DFT results

Compound; Space group; System; Theory; Remark; Result; measured
rock-salt TiN (0 0 1); -; slab thickness = 6.4 Å; revPBE; doubtful: it includes the strain energy of another functional's geometry; surface energy 1.02 J m-2; -
AgCdSb; F-43m; S substituting for Sb, 1 in 8; GGA-PBEsol; doubtful: it includes the strain energy of another functional's geometry; substitutional energy 0.10 eV; -
MnFeGe2; P21; (001) surface, 9.4 Å film; PET-OMat-S (machine-learned potential); -; surface energy 1.40 J m-2; -
rock-salt KF (0 0 1); -; slab thickness = 16.3 Å; PBE+D3(BJ); doubtful: it includes the strain energy of another functional's geometry; surface energy 0.33 J m-2; -
rock-salt CaSe; Fm-3m; (110) surface, 4.2 Å film; revTPSS; -; calculated band gap E_g 2.81 eV; bulk CaSe (Fm-3m): band gap 3.85 eV
cubic BaZrO3; -; Ta_{Zr}, 1/7 substitution; GGA-PBE; -; "calculated maximum gap around the Fermi energy 3.126 eV; calculated ε(lowest unoccupied) − ε(highest occupied) 0.000 eV"; undoped BaZrO3 (cubic perovskite, Pm-3m): band gap 5.3 eV
InZnSiN3; Cc; -; GW (G0W0@PBEsol); -; calculated band gap E_g 2.66 eV; -
Ru-Cu-Al compound RuCuAl4; R-3m; V_{Al} (q = 0) (4-fold site), 24 atoms/cell; rev-vdW-DF2; -; mean density of states in a window of roughly ±0.4 eV centred on E_F 0.448 states/eV per atom; -
ordered Hf0.6Zr0.4S1.8Se0.2; Cm; -; r2SCAN+D3(BJ); -; average layer-to-layer distance 5.912 angstrom; -
ordered In0.8Ga0.2Sb; Imm2; -; MACE-MPA-0 (machine-learned potential); -; "modulus of rigidity (Hill average) 18.90 GPa; Hill Young's modulus E_H 49.34 GPa; ν_H 0.305; calculated Vickers hardness (empirical relation) 2.854 GPa; v_L (polycrystal) 3.523 km s⁻¹; aggregate shear-wave velocity V_S 1.865 km s⁻¹"; -
orthorhombic Ni2Si (0 1 0); -; slab thickness = 5.6 Å; GGA-PBEsol; -; "mean nearest-neighbor separation 2.286 angstrom; separation of the film's two opposite outermost atomic planes 3.851 angstrom; minimum interatomic distance 2.260 angstrom"; -
rock-salt KCl (0 0 1); Fm-3m; slab thickness = 9.4 Å; WC; -; calculated minimum vertical band gap 5.155 eV; bulk KCl (Fm-3m): band gap 8.4 eV (direct)
3R-NbSe2; R3m; sheet, 2 layers; PBE+D3(BJ); -; "mean nearest-neighbor separation 2.594 angstrom; separation of the outermost nuclei along the surface normal 9.621 angstrom; average layer-to-layer distance 6.248 angstrom"; -
MoP (molybdenum phosphide); P3m1; V_{Mo} (q = 0), 36 atoms/cell; GGA-PBEsol; -; "average outward displacement of the defect's nearest neighbors -0.053 angstrom; maximum change in position of a host atom 0.062 angstrom"; -
Sc4Ir7Si6 (scandium iridium silicide); Im-3m; -; TPSS; -; mean density of states in a window of roughly ±0.4 eV centred on E_F 0.444 states/eV per atom; -
alpha′-Ag3In (1 1 1); -; slab thickness = 7.2 Å; DFT-LDA; -; work function φ 4.67 eV; -